{"compound": "CaAlSiH", "space_group": "P3m1, trigonal", "method": "hybrid DFT (HSE06)", "computed E_g [eV]": 0.7}
{"compound": "Ti2CuAl", "space_group": "P3m1, trigonal", "method": "PBE+rVV10L", "V/N [Å³ per atom]": 16}
{"compound": "ZrMoC", "space_group": "I41md, tetragonal", "method": "DFT (PBEsol)", "ΔH_f [eV atom⁻¹]": -0.3}
{"compound": "rutile SnO2", "system": "biaxial ε_∥ = +0.75%, (001) plane", "experiment": "unstrained SnO2 (rutile, P42/mnm): highest zone-centre phonon 776 cm⁻¹ (B2g Raman)", "method": "DFT (PBEsol)", "remark": "without LO-TO splitting", "highest phonon wavenumber at q = 0 (without LO–TO splitting) [cm-1]": 721}
{"compound": "tetragonal ZrO2", "system": "under uniaxial strain of +3% in the [110] direction, other dimensions fixed", "method": "DFT (PBEsol)", "remark": "doubtful", "harmonic mean of the directional hole effective masses [mₑ]": 1.363}
{"compound": "AlPSe4", "space_group": "I-4", "method": "PET-OMat-S (machine-learned potential)", "lowest zone-center optical phonon frequency (negative if imaginary) [cm-1]": 48.21, "average lattice thermal conductivity at 300 K [W/mK]": 2.668, "lattice contribution to the thermal conductivity normal to the c axis at 300 K [W/mK]": 2.567, "c-axis lattice thermal conductivity at 300 K [W/mK]": 2.872, "κ_l,avg (300 K, no isotope scattering) [W/mK]": 2.719}
{"compound": "TiCu2Ga", "space_group": "Fm-3m, cubic", "method": "DFT (PBEsol)", "V/N [Å³ per atom]": 13}
{"compound": "CaCrO4", "space_group": "I41/amd, tetragonal", "method": "DFT (PBE)", "conduction-band effective mass [mₑ]": 1.40}
{"compound": "ZnSiN2", "space_group": "P3m1, trigonal", "system": "under 1.5 GPa", "method": "PET-OMAD-S+D3(BJ) (machine-learned potential)", "average lattice thermal conductivity at 300 K [W/mK]": 61.28, "lattice contribution to the thermal conductivity normal to the c axis at 300 K [W/mK]": 68.38, "c-axis lattice thermal conductivity at 300 K [W/mK]": 47.10, "κ_l,avg (300 K, no isotope scattering) [W/mK]": 71.17}
{"compound": "ordered Mo0.75W0.25", "space_group": "Fm-3m, cubic", "method": "DFT (PBE)", "DOS within ~0.4 eV of E_F [states/eV per atom]": 0.585}
{"compound": "TiRuGe", "space_group": "P4/nmm", "method": "DFT (PBEsol)", "elastic modulus C33 [GPa]": 271.9, "elastic modulus C44 [GPa]": 26.12, "Drude plasma energy ħω_p averaged over directions [eV]": 3.256, "ω_p (basal plane) [eV]": 3.333, "intraband plasma energy for polarisation parallel to the c axis [eV]": 3.096, "product of resistivity and electron mean free path, averaged over directions [10⁻¹⁶ Ω m²]": 20.55}
{"compound": "KLiSe", "space_group": "P4/nmm, tetragonal", "system": "biaxial ε_∥ = +0.75%, (110) plane", "experiment": "unstrained KLiSe (P4/nmm): volume 24.62 Å³/atom (diffraction)", "method": "DFT (PBEsol)", "V/N [Å³ per atom]": 24}
{"compound": "Ag3Rh", "space_group": "Pm-3m, cubic", "method": "DFT (PBE)", "remark": "doubtful: it includes the strain energy of another functional's geometry", "mixing energy relative to Rh and Ag in the Fm-3m structure [meV/atom]": 227.6}
{"compound": "MgGeN2", "space_group": "R-3m, rhombohedral", "system": "biaxial ε_∥ = +1.5%, (0001) plane", "method": "DFT (PBEsol)", "polycrystalline transverse sound velocity [km/s]": 5.063, "elastic-constant Debye temperature T_D [K]": 779.0}
{"compound": "LaRh2B2C", "space_group": "I4/mmm, tetragonal", "system": "using the LaNi2B2C cell parameters", "method": "BLYP", "computed E_g [eV]": 0.0}
{"compound": "HfZrTiN3", "space_group": "I4mm", "method": "PET-OMat-S (machine-learned potential)", "elastic modulus C44 [GPa]": 109.0, "VRH Poisson's ratio": 0.266, "longitudinal sound velocity v_l (polycrystalline) [km/s]": 7.003, "polycrystalline transverse sound velocity [km/s]": 3.954, "elastic-constant Debye temperature T_D [K]": 583.8}
{"compound": "c-BN", "experiment": "volume 5.91 Å³/atom (diffraction)", "method": "rev-vdW-DF2", "V/N [Å³ per atom]": 6}
{"compound": "ZrIr3", "space_group": "P63/mmc, hexagonal", "method": "DFT (PBEsol)", "e-ph resistivity at 300 K (I ∥ ab) [uOhm cm]": 19.16, "c-axis ρ_e-ph at 300 K [uOhm cm]": 17.97, "λ": 0.490, "electronic mean free path ℓ at 300 K [nm]": 6.590}
{"compound": "LiLa3", "space_group": "Pm-3m", "method": "AM05", "DOS within ~0.4 eV of E_F [states/eV per atom]": 1.472, "VRH shear modulus G [GPa]": 8.27, "polycrystalline Young's modulus (Hill) [GPa]": 22.55, "VRH Poisson's ratio": 0.363, "longitudinal sound velocity v_l (polycrystalline) [km/s]": 2.650, "polycrystalline transverse sound velocity [km/s]": 1.230}
{"compound": "cubic TaC", "system": "biaxial ε_∥ = -0.8%, (001) plane", "experiment": "unstrained TaC (Fm-3m): volume 11.04 Å³/atom (diffraction)", "method": "MACE-MPA-0 (machine-learned potential)", "V/N [Å³ per atom]": 11}
{"compound": "ZnGeN2", "space_group": "R-3m, rhombohedral", "method": "PET-MAD-S 1.6+D3(BJ) (machine-learned potential)", "VRH shear modulus G [GPa]": 111.2, "polycrystalline Young's modulus (Hill) [GPa]": 286.4, "elastic modulus C11 [GPa]": 458.8, "elastic modulus C12 [GPa]": 152.9, "elastic modulus C13 [GPa]": 90.85, "elastic modulus C33 [GPa]": 444.7}
{"compound": "LiI", "space_group": "Fm-3m", "system": "-0.75% biaxial strain in the (001) plane", "method": "CHGNet 0.3.0+D3(BJ) (machine-learned potential)", "energy difference ΔE with respect to the unstrained lattice [meV/atom]": 0.497, "⟨σ_∥⟩ (tension positive) [GPa]": -0.431}
{"compound": "YAlN2", "space_group": "P3m1", "system": "-2% biaxial strain in the (0001) plane", "method": "GW (G0W0@PBEsol)", "computed E_g [eV]": 2.7}
{"compound": "NbRe2", "space_group": "P-3m1", "method": "DFT (r2SCAN)", "DOS within ~0.2 eV of E_F [states/eV per atom]": 0.746, "VRH shear modulus G [GPa]": 141.1, "polycrystalline Young's modulus (Hill) [GPa]": 367.5, "elastic modulus C11 [GPa]": 493.5, "elastic modulus C12 [GPa]": 214.6, "elastic modulus C13 [GPa]": 222.2}
{"compound": "TiSe", "space_group": "P-6m2, hexagonal", "method": "DFT (PBEsol)", "computed E_g [eV]": 0.0}
{"compound": "LiNiH2", "space_group": "P4/mmm", "method": "DFT (PBE)", "K_0 [GPa]": 108}
{"compound": "B3N2P", "space_group": "I-4m2", "system": "-2% biaxial strain in the (100) plane", "method": "GFN1-xTB (tight binding)", "V/N [Å³ per atom]": 8}
{"compound": "GaAl2As2Sb", "space_group": "I-4m2", "method": "DFT (PBE)", "conduction-band effective mass [mₑ]": 0.06}
{"compound": "L10 PtCd", "method": "MS2", "DOS within ~0.2 eV of E_F [states/eV per atom]": 0.273, "⟨v_F⟩ [10⁵ m/s]": 10.51}
{"compound": "CuPt", "space_group": "P-6m2, hexagonal", "method": "PBE+SOC", "DOS within ~0.2 eV of E_F [states/eV per atom]": 0.441, "⟨v_F⟩ [10⁵ m/s]": 6.676}
{"compound": "hexagonal WC", "space_group": "P-6m2", "method": "DFT (PBEsol)", "DOS within ~0.2 eV of E_F [states/eV per atom]": 0.147, "Drude plasma energy ħω_p averaged over directions [eV]": 3.320, "ω_p (basal plane) [eV]": 3.353, "intraband plasma energy for polarisation parallel to the c axis [eV]": 3.254, "product of resistivity and electron mean free path, averaged over directions [10⁻¹⁶ Ω m²]": 24.75, "product of resistivity and electron mean free path in the ab plane [10⁻¹⁶ Ω m²]": 23.48}
{"compound": "LaAlGe", "space_group": "P4/nmm", "method": "PW91", "ΔH_f [eV atom⁻¹]": -0.5}